First-principles data

Calculations on Nb2CuCS2 in P3m1 (at 2.5 GPa) with DFT-r2SCAN yield a density of states within about 0.2 eV of the Fermi energy of 0.246 states/eV per atom.
Calculations on wurtzite BP ([11-20] axis strained uniaxially by +0.8%) with PBEsol on HSE06 bands + spin-orbit coupling (remark: doubtful) yield an orientation-averaged electron mobility at 300 K of 2627 cm²/Vs, an electron mobility along the stress direction at 300 K of 2269 cm²/Vs, an electron mobility μ_e at 300 K averaged over directions normal to the stress axis of 2806 cm²/Vs, a 300 K hole mobility μ_p, avg. over crystal directions of 2970 cm²/Vs, a hole mobility along the stress direction at 300 K of 2046 cm²/Vs and a 300 K mobility of holes averaged over directions perpendicular to the stress of 3431 cm²/Vs. Experiment gives unstrained BP (F-43m) an electron mobility of 40 cm²/(V s) (300 K) and a hole mobility of 500 cm²/(V s) (300 K, drift mobility, purest material).
Calculations on wurtzite CdTe (+4.5% shear, axes [11-20] and [1-100]) with bond-order (force field) yield a softest optical mode frequency at q = 0 (negative if unstable) of 45.64 cm^-1.
Calculations on YTlTe2 in C2/m, no. 12 with PET-OMAD-S (machine-learned potential) yield a volume of 33 Å³/atom.
Calculations on TiHg in P4/mmm, no. 123 with DFT-PBEsol yield a density of states within about 0.4 eV of the Fermi energy of 1.108 states/eV per atom, a near-E_F spin polarization of -9.05 % and a maximum spin magnetic moment on a single atom of 0.426 μ_B.
With RS-DDH, we obtain for Ga2Al2P3Sb in R3m, no. 160 (+2.25% shear, axes [0001] and [1-100]) a calculated VBM–CBM gap of 0.7 eV.
Calculations on Sr2MgCdAl8 in Immm, no. 71 with SevenNet-l3i5 (machine-learned potential) yield an isotropic shear modulus μ (Hill approximation) of 18.77 GPa, an E_VRH of 49.91 GPa, an ω_max(Γ) of the simulation cell of 306.6 cm^-1, a ΔE_mix vs. P6/mmm SrMgAl4 and P6/mmm SrCdAl4 of -5.261 meV per atom, a Hill-averaged Poisson ratio of 0.329 and a longitudinal acoustic velocity (polycrystalline average) of 4.783 km/s.
With DFT-r2SCAN, we obtain for InGaAl2N4 in P-42m (+2.4% biaxial strain in the (110) plane) a volume of 12 Å³/atom.
Calculations on K2CaMgAs2 in P-4m2, no. 115 with HISS yield a calculated min. direct gap of 2.253 eV, an isotropic shear modulus μ (Hill approximation) of 16.24 GPa, an E_VRH of 40.65 GPa, an elastic stiffness coefficient c11 of 58.19 GPa, an elastic stiffness coefficient c12 of 9.94 GPa and an elastic stiffness coefficient c13 of 16.42 GPa.
Calculations on Ta8AlGaGe2 in P422, no. 89 ((001)-plane biaxial strain: +1.2%) with PET-OMAD-S (machine-learned potential) yield a volume of 17 Å³/atom.
With DFT-PBEsol, we obtain for Rb2TeF4Br2 in I4/mmm, no. 139 an elastic stiffness coefficient c13 of 10.76 GPa, an elastic stiffness coefficient c33 of 27.66 GPa, an elastic stiffness coefficient c44 of 2.78 GPa, a Hill-averaged Poisson ratio of 0.369, a longitudinal acoustic velocity (polycrystalline average) of 2.353 km/s and a transverse acoustic velocity v_T in polycrystalline form of 1.072 km/s.
Calculations on Nb6RuIr in Pm-3 with OFR2 yield a density of states within about 0.4 eV of the Fermi energy of 0.690 states/eV per atom and a ΔE_mix vs. Pm-3n Nb3Ir and Pm-3n Nb3Ru of -5.870 meV per atom.
With r²SCAN0, we obtain for SrAg2GeS4 in I222, no. 23 a volume of 23 Å³/atom.
Calculations on CsRbPdH4 in P-4n2 with DFT-PBEsol yield a bulk modulus B of 13 GPa.
With DFT-HSE06, we obtain for V2Al in Cmcm (+2% biaxial strain in the (010) plane) a density of states within about 0.2 eV of the Fermi energy of 0.557 states/eV per atom, an energy difference ΔE with respect to the unstrained lattice of 6.894 meV per atom and a mean in-plane stress (negative in compression) of 4.151 GPa.
With DFT-HSE06, we obtain for Co5Ir in C2/m, no. 12 (remark: doubtful) a formation energy per atom of -0.2 eV per atom.
Calculations on NaLiSeO4 in F-43m with WC yield a volume of 19 Å³/atom.
Calculations on Na2YInO4 in P2/m, no. 10 with r²SCANh yield a volume of 13 Å³/atom.
With rVV10, we obtain for Nb2S3Se in Pm, no. 6 a volume of 21 Å³/atom.
Calculations on Ca2LaTaO6 in C2/m with r²SCAN+D3(BJ)+SOC yield a calculated VBM–CBM gap of 3.9 eV.
With MACE-MPA-0 (machine-learned potential), we obtain for Ce2O2S in P-3m1, no. 164 (using the Sm2O2S cell parameters) (remark: without LO-TO splitting) an ω_max(Γ) of 341 cm^-1.
With DFT-PBEsol, we obtain for SrHgIn2Ge in I4mm, no. 107 a softest optical mode frequency at q = 0 (negative if unstable) of 17.50 cm^-1.
Calculations on MgGePAs in R3m, no. 160 with DFT-HSE06 yield a density of states within about 0.2 eV of the Fermi energy of 0.054 states/eV per atom.
With DFT-PBEsol, we obtain for IrRh2 in Immm an EPC constant λ of 0.382 and an electron mean free path λ (300 K) of 7.658 nm.
With PBEsol+D3(BJ), we obtain for LaGaOSe2 in Pbcm, no. 57 a calculated VBM–CBM gap of 1.5 eV.
Calculations on BaMn2PbGe in Cmcm with MACE-MPA-0 (machine-learned potential) (remark: not the ground state) yield a bulk modulus B of 43 GPa.
With DFT-r2SCAN, we obtain for GaAl3As2Sb2 in P3m1, no. 156 (+3.38% shear, axes [0001] and [11-20]) (remark: doubtful: the gap is so narrow that the bands may be crossed or inverted) a calculated VBM–CBM gap of 0.1 eV.
With GW (G0W0 from r²SCAN), we obtain for SrYInSnO6 in R3 a calculated VBM–CBM gap of 4.2 eV.
Calculations on Hf4ZrTiSn2 in I4/mmm, no. 139 with DFT (LDA) (remark: doubtful: it includes the strain energy of another functional's geometry) yield a formation energy per atom of -0.3 eV per atom.
Calculations on RbCd4P2As in R-3m, no. 166 with MACE-MPA-0 (machine-learned potential) yield a volume of 27 Å³/atom.
With DFT-r2SCAN, we obtain for Pb2SnSe3 in P21/m (remark: doubtful: so small a gap may close between the k-points) a calculated VBM–CBM gap of 0.1 eV. When Pb2SnSe3 (alloy, Fm-3m) is measured, the band gap is 0.1 eV (film, doped, 2 K, infrared Landau-level magneto-spectroscopy).
Calculations on 3R-MoS2 in R3m, no. 160 ((0001)-plane biaxial strain: -0.8%) with r²SCAN+D3(BJ) yield an energy difference ΔE with respect to the unstrained lattice of 2.271 meV per atom and a mean in-plane stress (negative in compression) of -2.398 GPa.